| Crystal | Symmetry | System | Functional | Remark | Result | experiment |
|---|---|---|---|---|---|---|
| PaMn2 | Cmcm, no. 63 | - | r²SCAN | - | net spin moment 0.7 Bohr magnetons per atom | - |
| CuVWO6 | R3, no. 146 | - | r2SCAN+U | - | formation enthalpy -1.9 eV per atom | - |
| Cs(H2S)(SeH) | P21/m | - | r2SCAN+rVV10 | - | depth of the hole polaron level 1.32 eV; hole self-trapping energy 0.56 eV | - |
| TiMoN2 | Pmmn, no. 59 | - | r²SCAN | - | incompressibility 331 GPa | - |
| CrSiF6 | P-1 | - | r2SCAN+U+rVV10 | - | modulus of rigidity 27 GPa; tensile modulus 65 GPa | - |
| GdSn3 | Pm-3m | - | r²SCAN | - | incompressibility 62 GPa | - |
| VMo3C3 | Pm-3m, no. 221 | (100) surface | r²SCAN | on the VMoC2 side of (100), nearest to C and Mo | r2SCAN H2O(g) dissociative chemisorption barrier 0.16 eV; H2O dissociation barrier relative to the adsorbed molecule at the r2SCAN level 0.81 eV; r2SCAN transition-state energy for H2O dissociation 0.16 eV; E_FS(H2O dissociation, adjacent fragments, r²SCAN) -0.18 eV | - |
| CdZnSeS | Pca2_1, no. 29 | - | HSE | - | calculated direct gap E_g^dir 2.24 eV; calculated E_g^SOC 2.16 eV | Cd0.5Zn0.5S0.5Se0.5 (wurtzite, P63mc): band gap = 2.43 eV (film, 300 K, optical transmission), band gap = 2.45 eV (film, 300 K, optical transmission) |
| PdPtAs4 | P2_1/c, no. 14 | - | r2SCAN+rVV10 | - | density 9.26 g/cm³; energy relative to competing phases 1 meV/atom; E_coh 4.28 eV per atom; density of states at the Fermi energy 0.03 per eV per atom | - |
| V2Ni7 | C2/m, no. 12 | - | r²SCAN | - | mean E_vac for a set of vacancies 1.84 eV | - |
| Ta3Nb2O11ClF | Pmmn, no. 59 | - | r2SCAN+D4 | - | formation enthalpy -2.9 eV per atom | - |
| HfW2Mo9N6 | Imm2 | - | r²SCAN | - | modulus of rigidity 121 GPa; tensile modulus 321 GPa | - |
| NiZr2Te2 | R-3m, no. 166 | - | r²SCAN | - | formation enthalpy -0.6 eV per atom | - |
| CsCuHfTeS2 | Cmcm, no. 63 | - | HSE | - | calculated direct gap E_g^dir 0.47 eV | - |
| AgB3O5 | P2_12_12_1, no. 19 | - | HSE | - | net spin moment 0.0 Bohr magnetons per atom | - |
| Sc3AsTe | P4/nmm, no. 129 | - | r²SCAN | - | formation enthalpy -1.2 eV per atom | - |